Calculated properties

Within r²SCAN, ordered GeS0.5Te0.5 (space group Cm, #8) (biaxially strained by +2% in the (001) plane, cell otherwise fixed) is found to have a calculated E_g of 0.42 eV.
InGaSTe (space group Fmmm, #69) was studied in PET-OMat-S (machine-learned potential), where its volume equals 28.3 Å^3/atom.
Within GGA-PBE, ScInGa2O6 (space group P-3m1) is found to have a directionally averaged hole effective mass (harmonic mean) of 2.203 m_e.
Zr3Sn3N8 (space group R-3m) was studied in GGA-PBEsol, where its Hill shear modulus equals 75.49 GPa, its E_Hill equals 200.5 GPa, its C11 equals 310.0 GPa, its C12 equals 142.6 GPa and its C13 equals 132.3 GPa.
Within GGA-PBE, VPtIn (space group Amm2, #38) is found to have an a of 2.939 Å, a b of 13.50 Å and a length of lattice vector c of 7.784 Å.
Within Stillinger-Weber (force field), ordered HgSe0.5Te0.5 (space group P3m1, #156) is found to have a Hill shear modulus of 16.06 GPa, an E_Hill of 43.20 GPa, a C11 of 68.78 GPa, a C12 of 36.81 GPa, a C13 of 33.33 GPa and a C33 of 72.72 GPa.
Experimentally, unstrained PbCl2 (orthorhombic, Pnma) has a band gap of 4.88 eV (298 K). Within HSE06@PBE, cotunnite (PbCl2) (+2.4% biaxial strain parallel to (010)) (remark: doubtful: the k-points may have missed a band edge, or a crossing of bands) is found to have a calculated lowest direct bandgap of 5.009 eV.
Zr2AsN2 (space group I4/mmm, #139) (at 2 gigapascals) was studied in r²SCAN, where its a equals 3.655 Å, its length of lattice vector c equals 12.11 Å, its density equals 5.862 g/cc, its average nearest-neighbor distance equals 2.331 Å and its avg. NN distance at the Zr site (4 neighbors) equals 2.096 Å.
Experimentally, unstrained PbTe (Fm-3m) has a volume of 33.36 Å³/atom (120 K, diffraction). B1 PbTe (ε_[001] = -2.4%, uniaxial) was studied in GGA-PBEsol, where its volume equals 32.5 Å^3/atom.
InY3Al2N6 (space group Cm, #8) was studied in PET-MAD-S 1.6 (machine-learned potential) (remark: without LO-TO splitting), where its highest optical phonon frequency at Γ equals 812 cm⁻¹.
NiZnGa2 (space group P-3m1, #164) (at 6 gigapascals) was studied in GGA-PBEsol, where its a equals 3.756 Å, its length of lattice vector c equals 4.774 Å, its density equals 7.501 g/cc, its average nearest-neighbor distance equals 2.380 Å, its minimum first-shell distance around Ga equals 2.377 Å and its first-shell Ga bond distance (max.) equals 2.914 Å.
Within AM05, Ta2Mo2TiC5 (space group I4/mmm, #139) (remark: doubtful: it includes the strain energy of another functional's geometry) is found to have a formation energy from the elements of -0.42 eV atom⁻¹.
Nb4S5Se3 (space group P3m1) (+1% biaxial strain in the (0001) plane) was studied in rev-vdW-DF2, where its volume equals 20.8 Å^3/atom.
TiSn2S3Se3 (space group P3m1, #156) (biaxially strained by +2.4% in the (0001) plane, cell otherwise fixed) was studied in r2SCAN+rVV10, where its directionally averaged hole effective mass (harmonic mean) equals 0.811 m_e.
VPO5 (space group C2/m, #12) was studied in HSE, where its calculated E_g equals 3.28 eV.
CuPt-ordered GaAlAs2 (space group R3m) (at 0.5 GPa) was studied in GGA-PBE, where its calculated E_g equals 0.71 eV.
TaSiC2 (space group P6_3mc, #186) was studied in PET-MAD-S 1.6 (machine-learned potential), where its incompressibility equals 207 GPa.
Ba2NbTiO6 (space group P4/mmm) (+2% biaxial strain in the (110) plane, other dimensions held) was studied in DFT-LDA, where its density of states within about 0.2 eV of the Fermi energy equals 0.200 states/eV per atom, its total energy per atom referenced to zero strain equals 14.09 meV per atom and its avg. in-plane stress (+ = tension) equals 8.336 GPa.
Gd2AuSn4 (space group P-4m2, #115) was studied in GGA-PBE, where its density of states within about 0.2 eV of the Fermi energy equals 0.513 states/eV per atom, its degree of spin polarisation around E_F equals -20.20 % and its maximum local spin moment equals 6.963 μ_B.
As measured, Sn (Fd-3m) has a density of 5.77 g/cm³ (α (gray), 293 K). Within DFT-LDA, gray tin (Sn) (remark: doubtful) is found to have a density of 5.810 g/cc.
In the lab, unstrained BaTiO3 (Pm-3m) shows a band gap of 3.41 eV (thermal gap from high-temperature equilibrium conductivity (above 600 C), conductivity minimum vs PO2). cubic BaTiO3 (space group Pm-3m, #221) (+2.4% biaxial strain parallel to (001)) was studied in SCAN, where its calculated E_g equals 1.96 eV.
Within WC, K2S3 (space group Cmc21) (+3% biaxial strain in the (001) plane) is found to have a total energy per atom referenced to zero strain of 5.870 meV per atom and an avg. in-plane stress (+ = tension) of 1.132 GPa.
Within Stillinger-Weber (force field), a 2D slab of ordered W0.5Mo0.5Te2 (biaxial in-plane strain ε = -0.8%) is found to have a total energy per atom referenced to zero strain of 1.586 meV per atom and a mean in-plane stress (σ_xx + σ_yy)/2 (negative in compression) of -0.872 N/m.
A sheet of GaTe (+1.5% uniaxial strain in its plane, at right angles to a shortest lattice vector) was studied in HSE06@PBE, where its calculated E_g equals 1.92 eV.
Within GGA-PBE, LuFeCrO4 (space group R3m, #160) is found to have a formation energy from the elements of -2.20 eV atom⁻¹.
Within rigid-ion Morse (force field), GeSi3O8 (space group Immm) (+4.5% shear strain between [010] and [001]) is found to have a total energy per atom referenced to zero strain of 8.309 meV per atom and a τ of 6.841 GPa.
A 2D slab of SnPbSSe (biaxial in-plane strain ε = +1.5%) was studied in HSE06@PBE, where its calculated lowest direct bandgap equals 1.220 eV.
Within r2SCAN+rVV10, ReSO6 (space group I4/mmm) (at 7.5 GPa) is found to have a calculated E_g of 0.00 eV.
Measurements on CdMn2O4 (I41/amd) find a density of 5520 kg/m³. Within r²SCAN, CdMn2O4 (space group I41/a) (remark: not the ground state) is found to have a density of 5.680 g/cc, an average nearest-neighbor distance of 1.962 Å, an a of 6.280 Å, a length of lattice vector c of 8.488 Å and an avg. NN distance at the Cd site (4 neighbors) of 2.176 Å.
WC-type NbN was studied in r²SCAN, where its density of states within about 0.2 eV of the Fermi energy equals 0.090 states/eV per atom.
Within PBE0, KCr3O8 (space group C2/m, #12) (in the ferromagnetic phase) is found to have a net spin moment of 0.25 Bohr magnetons per atom.
Within GGA-PBEsol, CrWB2 (space group Amm2, #38) (+1.2% biaxial strain parallel to (100)) is found to have a volume of 9.5 Å^3/atom.